With r2SCAN, we obtain for Cu5Si2S7 (space group Cc) a volume per atom of 17.4 Å^3/atom. When it is measured, the volume is 17.54 Å³/atom (diffraction).
Calculations on FeGa2Al6 (space group P4/nbm, No. 125) with r2SCAN yield a shear modulus of 39 GPa and a Young's modulus (Y) of 102 GPa.
Calculations on the (112) facet of Cu2Au5In (space group I4/mmm, No. 139) with r2SCAN yield a workfunction of 4.64 eV.
Calculations on BiGa7Nb8O32 (space group Cm, No. 8) with a learned potential, harmonic, on a structure that the potential relaxed and DFT didn't yield a MLIP-predicted lowest ω_opt(Γ) (< 0 if imaginary) of -92 1/cm, a maximum phonon frequency at Γ from a machine-learned interatomic potential (no NAC) of 970 1/cm, a MLIP-predicted frequency of the softest cell-doubling mode (negative for an unstable mode) of -92 1/cm, a wavenumber of the largest imaginary mode from a machine-learned force field (written as negative, 0 if absent) of -92 1/cm and a phonon ω_max (MLIP) of 1062 1/cm.
Calculations on V4Fe5Zn (space group P4/mmm) with r2SCAN yield a crystal density of 7.25 g/cm^3, an energy relative to competing phases of 89 meV/atom, a cohesive energy (E_coh) of 4.38 eV atom⁻¹ and a N(EF) of 0.84 per eV per atom.
Calculations on Al8BC5 (space group R-3m, No. 166) with r2SCAN yield a net spin moment of 0.00 μ_B/atom.
Calculations on LaGdO2 (space group R-3m) with r2SCAN yield a maximum magnetic moment on an individual atom of 6.86 μB, a net magnetization of 0.00 T, a magnitude of the spin polarization at the Fermi level of 0.00 % and a magnetic energy difference ΔE = E_other − EFM (lowest-energy other order) of -8 meV per magnetic atom.
Calculations on MgHg2CdTe4 (space group I-42m, No. 121) with HSE06 yield a calculated smallest direct gap of 1.11 eV.
With r2SCAN, we obtain for TlAg23S8F8 (space group P1, No. 1) a crystal density of 7.09 g/cm^3, an energy relative to competing phases of 10 meV/atom and a cohesive energy (E_coh) of 3.05 eV atom⁻¹.
Calculations on HfCl (space group R-3m, No. 166) with r²SCAN+rVV10 yield a formation energy per atom of -1.53 eV atom⁻¹.
Calculations on Sr24SnNb15O64 (space group R3m, No. 160) with r2SCAN yield a volume per atom of 15.7 Å^3/atom.
Calculations on O_i in HoY3Fe4Ge8O28 (space group P1, No. 1) with r²SCAN+U (remark: 4f moments left out) yield an E_bind (single O interstitial) of -1.16 eV, a relaxation volume of one O interstitial of 10.9 Å3, a M_tot(host cell + one O atom) − M_tot(host cell) of 0.00 μB and a magnitude of the relaxation volume of a single O interstitial of 10.9 Å3.
With r²SCAN+rVV10 for the defects, against the other code's G0W0 band edges, we obtain for ZnAlSbTe (space group R3m, No. 160) a p-type doping limit above the G0W0 VBM of 0.52 eV and an E_CBM(G0W0) − EF at the n-type doping limit of 0.51 eV.
With r2SCAN, we obtain for Hf3ZrO8 (space group P-1, No. 2) a volume per atom of 11.6 Å^3/atom.
Calculations on Hf at infinite dilution in Ti3B4 (space group Immm, No. 71) with r2SCAN yield an enthalpy of solution of Hf of 0.09 eV, a Hf dissolution enthalpy under solute-saturated conditions of 0.18 eV and a volume change per Hf solute atom of 4.5 Å3.
Calculations on the (110) surface of Ba2SnS4 (space group P21/c) with the study of adsorption in HSE06+D4 (starting from r²SCAN+rVV10's structures) yield a H adsorption energy (HSE06+D4) of 0.78 eV.
With DD-RSH-CAM with spin-orbit coupling, we obtain for BaSrV4N8 (space group P-31m) a calculated energy by which the lowest direct gap exceeds the band gap with the DD-RSH-CAM functional of 0.11 eV.
Calculations on CsPrO2 (space group P63/mmc) with r²SCAN for the defects, against the other code's G0W0 band edges yield a p-type doping limit above the G0W0 VBM of 1.10 eV and an E_CBM(G0W0) − EF at the n-type doping limit of 0.68 eV.
With r2SCAN, we obtain for Ba2IrO6 (space group Fm-3m) a crystal density of 6.84 g/cm^3, an energy relative to competing phases of 93 meV/atom, a cohesive energy (E_coh) of 4.88 eV atom⁻¹ and a N(EF) of 0.47 per eV per atom.
Calculations on chalcopyrite ZnSiP2 (space group I-42d, No. 122) with HSE06+D3 yield a net spin moment of 0.00 μ_B/atom.
With r2SCAN, we obtain for interstitial O in TaPd5Au2 (space group I4/mmm) an E_bind (single O interstitial) of 0.77 eV, a relaxation volume of one O interstitial of 10.5 Å3 and a M_tot(host cell + one O atom) − M_tot(host cell) of 0.00 μB.
With r2SCAN, we obtain for Bi2MgHfO6 (space group R3, No. 146) a shear modulus of 38 GPa and a Young's modulus (Y) of 99 GPa.
With RPA, on RPBE's structures, we obtain for the (31-1) facet of Hf2Zr2N3 (space group C2/m, No. 12) (sites: 2) an adsorption energy of CO in the random phase approximation of -3.29 eV.
Calculations on LiSrP (space group P6_3/mmc, No. 194) with HSE06 yield a calculated smallest direct gap of 2.17 eV and a calculated Eg^SOC of 2.05 eV.